First-principles data

compound, space group, system, expt., method, remark, result
Mg3Cd3Se4Te2, P1, "neutral Te vacancy (V_{Te}) (next to 2 Cd and 2 Mg), 24-atom cell, from the pure elements", -, DFT (PBEsol), -, formation energy 2.36 eV
CoAlSi, F-43m, "neutral Co-on-Al antisite (Co_{Al}), 24-atom cell", -, DFT (r2SCAN), -, mean radial displacement of the defect's first coordination shell (positive outward) -0.119 angstrom; max. displacement of host atoms 0.119 angstrom
Ga3AlBAs5, Cm, "(010) facet, 3.9 Å film", -, r2SCAN+D3(BJ), -, IP 5.55 eV
MgCrF6, P312, "(11-20) facet, 9.6 Å film", -, DFT (r2SCAN), -, magnetic moment per atom 0.25 Bohr magnetons per atom
Fe3PtPdNi3, P4mm, "neutral Pt-on-Pd antisite, 32-atom cell", -, PBEsol+DMFT, -, largest long-lived d-shell local moment in the paramagnetic state 2.626 Bohr magnetons; maximum equal-time d-shell moment 2.824 Bohr magnetons
Fr2N2Br, C2/m, "(010) surface, 9.9 Å film", -, DFT (r2SCAN), -, mean distance to the closest neighbouring atom 2.465 angstrom; vertical distance between the film's topmost and bottommost nuclei 7.602 angstrom; minimum distance between any two atoms 1.150 angstrom
copper aluminum diselenide (CuAlSe2), P4_2/m, "(101) facet, 8.3 Å film", -, DFT (PBEsol), -, surface energy σ 0.39 J m⁻²
MgHf2S4, C2/m, "(001) facet, 11.0 Å film", -, mBEEF, -, vacuum work function 4.99 eV
MgLaNi2P2, P-3m1, "Li incorporated on the Mg sublattice (Li_{Mg}), 1 in 4", -, optPBE-vdW, doubtful: it includes the strain energy of another functional's geometry, ΔE_sub -0.13 eV
β-magnesium silicide, -, -, band gap = 0.78 eV (optical indirect gap), DD-PBE0, -, computed maximum bandgap in the neighbourhood of the Fermi energy 0.492 eV; computed gap between the highest occupied and lowest unoccupied levels 0.492 eV
W4Mo, I4/m, -, -, PBEsol+DMFT, -, largest long-lived d-shell local moment in the paramagnetic state 0.069 Bohr magnetons; maximum equal-time d-shell moment 1.714 Bohr magnetons; quasiparticle mass enhancement 1.020
HPbSeBr, C2/m, "neutral Pb vacancy, 24-atom cell, from the pure elements", -, mBEEF, doubtful: it includes the strain energy of another functional's geometry, formation energy 2.19 eV
YSc6InN8, C2/m, "O incorporated on the N sublattice (O_{N}) (next to 4 Sc and 2 Y), 1 in 16", -, SevenNet-0+D3(BJ) (machine-learned potential), -, ΔE_sub -2.99 eV
MgV2O4, I4_1/amd, "Cd incorporated on the vanadium sublattice (Cd_{V}), 1 in 8", -, r2SCAN+rVV10, -, D(E) averaged from about 0.4 eV below to about 0.4 eV above E_F 0.355 states/eV per atom; spin polarization around the Fermi energy 8.30 %; highest spin magnetic moment among all atomic sites 1.578 Bohr magnetons
Hf3ZrCN3, Pm-3m, "neutral C vacancy (V_{C}), 32-atom cell, from the pure elements", -, DFT (r2SCAN), -, formation energy 2.39 eV
magnesium metagermanate (MgGeO3), -, "film, in (110) orientation,, about 8 Å thick", -, hybrid DFT (HSE06), -, computed minimum direct band gap 3.676 eV
LiSr4B3N6, Im-3m, "neutral Sr vacancy, 28-atom cell, from the pure elements", -, TM, doubtful: it includes the strain energy of another functional's geometry, formation energy 6.54 eV
ZrTeS4, P2/m, -, -, r2SCAN+rVV10, doubtful, conduction-band effective mass 0.28 mₑ
Hf2TiN, Immm, "(010) facet, 6.1 Å film", -, DFT (r2SCAN), -, vacuum work function 3.36 eV
Rb3O4F, I4/mmm, "(100) facet, 10.1 Å film", -, DFT (r2SCAN), -, surface energy σ 0.33 J m⁻²
Cs4KLiFe2F12, R-3m, "Ti incorporated on the Fe sublattice (Ti_{Fe}), 1 in 4", -, r2SCAN+rVV10, "doubtful: the moment doesn't fit the electron count, so bands are partly filled on this k-mesh", total spin magnetic moment of the cell 14.96 Bohr magnetons; highest spin magnetic moment among all atomic sites 4.115 Bohr magnetons
ScIn2GaN4, Cm, "(010) facet, 8.0 Å film", -, hybrid DFT (HSE06), "doubtful: the k-mesh, or the interpolation on it, may be too coarse", computed VBM–CBM gap 0.25 eV
BaTeSe2, C2/c, -, -, MGGAC, -, conduction-band effective mass 0.26 mₑ
AuSnAs, P3m1, "(11-20) facet, 3.9 Å film", -, DFT (PBEsol), -, vacuum work function 4.69 eV